DFT results

## NaGdI4 [P2/m]
a calculation of Ce³⁺'s light (PBEsol ΔSCF and a learned potential's force constants) results
width of each of the two Ce³⁺ emission bands at 300 K: 206 meV

## V4Mn3Cu [Pmma]
r²SCAN results
remark: the magnetic order is undecided
net magnetization: 0.00 Bohr magnetons per atom

## GdCuHg7Zn7Se8S8(001) surface [Cm]
r²SCAN+rVV10 results
surface energy per unit area: 0.47 J/m^2

## ZnSbO3F [Cm]
r²SCAN+rVV10 results
mean atomic volume: 11.3 A^3/atom

## Ru2TiAl [I4/mmm]
r²SCAN results
formation energy per atom: -0.83 eV per atom

## SrLaMgSbO6(001) surface [Pc]
r²SCAN results
remark: may be polar
surface energy per unit area: 1.56 J/m^2

## SnSi2N4(11-20) surface [R-3]
r²SCAN results
surface energy per unit area: 1.83 J/m^2

## Ca4Bi6O13 [Amm2]
HSE06 results
calculated SOC-corrected band gap: 2.79 eV
observed: band gap 2.82 eV (powder, diffuse reflectance)

## Sc5ZrN4 [C2/m]
r²SCAN results
net magnetization: 0.00 Bohr magnetons per atom

## WSeS (tungsten sulfoselenide) [P-3m1], (0001) facet
r²SCAN+rVV10 results
remark: about 0.7 eV less on a face of like energy
semilocal EA: 4.46 eV
semilocal ionisation potential IP = E_vac − E_V: 5.20 eV

## cubic Cs2TlAgCl6(331) surface
r²SCAN+rVV10 results
surface energy per unit area: 0.35 J/m^2

## SnTe2 (tin ditelluride) [Pa-3]
r²SCAN results
formation energy per atom: -0.11 eV per atom

## Ca2Rh2Sn [P4/mbm]
r²SCAN results
compression modulus: 83 GPa

## Ca7Mg16PtF48 [Cm]
r²SCAN0 results
density: 3.17 g/cm3

## YbTi8O6(001) surface [P2/m]
r²SCAN results
work function: 2.54 eV

## monoclinic RhBi2(100) surface, slab: large
BEEF-vdW, on RPBE's structures results
BEEF-vdW adsorption energy of OH: 0.34 eV
BEEF-vdW adsorption energy of OOH: 3.51 eV
BEEF-vdW adsorption energy of OH relative to that of OOH: -3.17 eV